Experiment gives PdPS (Pbcn) an optical gap of 1.38 eV (single crystal, 298 K, optical transmission). PdPS (space group C2/c) was studied in HSEsol, where its calculated band gap Eg equals 2.02 eV.
Within r2SCAN+rVV10, Li2CN2 (space group I4/mmm) is found to have a calculated band gap Eg of 3.93 eV.
Within DFT (r2SCAN), BaRh4Ge4 (space group I422) (no spin) is found to have a calculated band gap Eg of 0.00 eV.
BeMnCl4 (space group Cmcm) was studied in r2SCAN+U, where its calculated band gap Eg equals 4.13 eV.
LuAsS (space group Pnma) was studied in hybrid DFT (HSE06), where its calculated band gap Eg equals 0.00 eV.
Within hybrid DFT (HSE06), SrAs2O6 (space group P-31m) is found to have a calculated band gap Eg of 5.59 eV.
delta-CsPbI3 (space group Pnma) was studied in hybrid DFT (HSE06), where its calculated band gap Eg equals 3.20 eV.
RbSc(SO4)2 (space group R-3) was studied in an optimally tuned hybrid with spin-orbit coupling, where its calculated band gap Eg equals 9.31 eV.
Within hybrid DFT (HSE06), Na4Sn3S8 (space group P-4) is found to have a calculated band gap Eg of 2.99 eV.
Within r2SCAN+rVV10, LiMnSb (space group F-43m) is found to have a calculated band gap Eg of 1.08 eV.
high-temperature cubic RbClO4 was studied in hybrid DFT (HSE06), where its calculated band gap Eg equals 7.24 eV.
Experiment gives Sr2Fe2O5 (Ima2) a band gap of 2.0 eV (film, optical transmission edge). Within DFT (r2SCAN), Sr2Fe2O5 (space group Pmmm) is found to have a calculated band gap Eg of 0.00 eV.
(ClO2F)2(Cl2)(ClF3)2 (space group P-1) was studied in hybrid DFT (HSE06), where its calculated band gap Eg equals 3.39 eV.
La2GeI2 (space group R-3m) was studied in hybrid DFT (HSE06), where its calculated band gap Eg equals 0.71 eV.
Within hybrid DFT (HSE06), RbRh(SO4)2 (space group C2/m) is found to have a calculated band gap Eg of 3.46 eV.
Within DD-RSH-CAM with spin-orbit coupling, Li4GeO4 (space group Cmcm) is found to have a calculated band gap Eg of 8.66 eV.